Calculated properties

At the DFT-r2SCAN level, the (001) surface of rock-salt TiC in Fm-3m (6.4 Å film) (remark: doubtful) shows a WF of 4.37 eV. Experimentally, the (001) surface of TiC (Fm-3m) has a work function of 3.8 eV ((001) face, experiment quoted from Oshima et al.).